C6H20BGaO (P-1): calculated and measured properties

### Volume
| source | value | notes |
|---|---|---|
| r2SCAN+rVV10 | 8.41 Å³/atom | calculated |
| measured | 9.39 Å³/atom | 190 K, diffraction |